{"formula": "MgHgS2", "sg": "P-4m2", "xc": "HSE06", "computed least direct gap [eV]": 2.09, "computed band gap with spin-orbit coupling [eV]": 2.08, "density [g/cm³]": 4.95, "energy above competing phases [meV/atom]": 14}
{"formula": "orthorhombic Ru₆₃Pt", "sg": "Fmm2", "xc": "r2SCAN", "net moment [μB per atom]": 0.00}
{"formula": "tetragonal Mg₃₀CoMnO₃₂", "sg": "P4/mmm", "xc": "r²SCAN+U", "volume [Å³ per atom]": 9.4}
{"formula": "CaPtGe2", "sg": "Immm", "case": "(105) surface", "xc": "r2SCAN", "work function [eV]": 3.89}
{"formula": "orthorhombic Y₂AlGe₃", "sg": "Pnma", "xc": "r2SCAN", "mean energy of a set of vacancies [eV]": 0.65}
{"formula": "tetragonal ZrNi₂Si₂(001)", "sg": "I4/mmm", "xc": "r2SCAN", "remark": "on the Zr side of (001), with the saddle 0.12 eV below the gas", "barrier to splitting gaseous NH3 in r2SCAN [eV]": 0.00}
{"formula": "triclinic Pd(AsF₆)₂", "sg": "P-1", "xc": "HSE06", "computed band gap [eV]": 4.28}
{"formula": "monoclinic VSi₂₃O₄₈", "sg": "C2", "xc": "r2SCAN", "computed band gap [eV]": 0.77}
{"formula": "hexagonal BiInO₂", "sg": "P6₃/mmc", "xc": "r²SCAN+rVV10", "shear modulus [GPa]": 42, "Young's modulus [GPa]": 113}
{"formula": "orthorhombic Cu₉Al₂₇SbAs₁₇Se₁₈", "sg": "Pmm2", "xc": "r²SCANh", "volume [Å³ per atom]": 22.3}
{"formula": "orthorhombic HfMoTc(001)", "sg": "Imma", "xc": "r2SCAN", "surface energy [J/m²]": 2.93}
{"formula": "monoclinic Ba₃In₂(PO₄)₄", "sg": "P2₁/c", "xc": "HSE06", "volume [Å³ per atom]": 14.5}
{"formula": "orthorhombic BaPdGe₂", "sg": "Pmmn", "xc": "r²SCAN+rVV10", "density [g/cm³]": 6.78, "energy above competing phases [meV/atom]": 15, "cohesive energy [eV/atom]": 4.38, "states at Fermi level [per eV per atom]": 0.30}
{"formula": "cubic HfRuSb(100)", "sg": "F-43m", "xc": "r2SCAN", "surface energy [J/m²]": 1.52}
{"formula": "orthorhombic Nd₂CuGe₃(012)", "sg": "Fmmm", "xc": "r2SCAN", "surface energy [J/m²]": 1.01}
{"formula": "Sc4AsS3", "sg": "I4/mmm", "xc": "r²SCAN+rVV10", "energy of formation [eV per atom]": -2.03}
{"formula": "In2GeSe", "sg": "I-42d", "xc": "r2SCAN", "energy of formation [eV per atom]": -0.34}
{"formula": "monoclinic BiTiO₃Br", "sg": "C2/m", "xc": "HSE06", "computed band gap [eV]": 3.38}
{"formula": "W2FeB2", "sg": "Immm", "case": "(110) surface", "xc": "r2SCAN", "surface energy [J/m²]": 3.43}
{"formula": "monoclinic BaSe₂O₅", "sg": "P2₁/c", "xc": "PBEsol ΔSCF, scaled to measurement", "estimated energy of Ce³⁺'s lowest 4f-5d absorption [eV]": 4.12}
{"formula": "Cu2MgSnSe4", "sg": "Pmn21", "xc": "r2SCAN", "computed band gap [eV]": 0.29}
{"formula": "monoclinic Pt₃Ge(11-1)", "sg": "C2/m", "xc": "r2SCAN", "surface energy [J/m²]": 1.42}
{"formula": "α-EuB₂O₄", "xc": "HSE06", "computed least direct gap [eV]": 2.47}
{"formula": "orthorhombic Sc₅Si₄", "sg": "Pnma", "xc": "PBEsol", "shear modulus [GPa]": 56, "Young's modulus [GPa]": 141}
{"formula": "1T-HfSe2", "sg": "P-3m1", "xc": "r²SCAN+rVV10", "bulk modulus [GPa]": 35}
{"formula": "orthorhombic Pd₃Sn₂Sb(110)", "sg": "Cmcm", "xc": "RPBE", "work function [eV]": 4.38}
{"formula": "orthorhombic Pr₃Au₄Si₄", "sg": "Immm", "xc": "r2SCAN", "density [g/cm³]": 9.50, "energy above competing phases [meV/atom]": -24, "states at Fermi level [per eV per atom]": 0.34}
{"formula": "monoclinic ThTa₂O₇(11-1)", "sg": "C2/m", "xc": "r2SCAN", "surface energy [J/m²]": 1.01}
{"formula": "monoclinic K₂Ge₂O₅", "sg": "Cc", "xc": "r²SCAN+rVV10", "shear modulus [GPa]": 24, "Young's modulus [GPa]": 59}
{"formula": "rhombohedral ZnC₂S₂O₆F₆", "sg": "R-3", "xc": "r²SCAN+rVV10", "volume [Å³ per atom]": 12.3}
{"formula": "ZnAlAsS", "sg": "R3m", "xc": "HSE06", "complexity factor of the holes in HSE06": 1.3, "hole mass in HSE06, in the lightest direction [mₑ]": 0.32, "hole mass in HSE06, in the heaviest direction [mₑ]": 2.76, "least vertical distance from the holes' band to the next, near its edge, in HSE06 [eV]": 0.18, "assured complexity factor of the holes in HSE06": 1.3, "assured density-of-states mass of the holes in HSE06 [mₑ]": 0.54}
{"formula": "Fe2Pt3Al", "sg": "Cmmm", "case": "neutral Fe vacancy, Fe-rich", "xc": "r2SCAN", "defect formation energy [eV]": 0.24}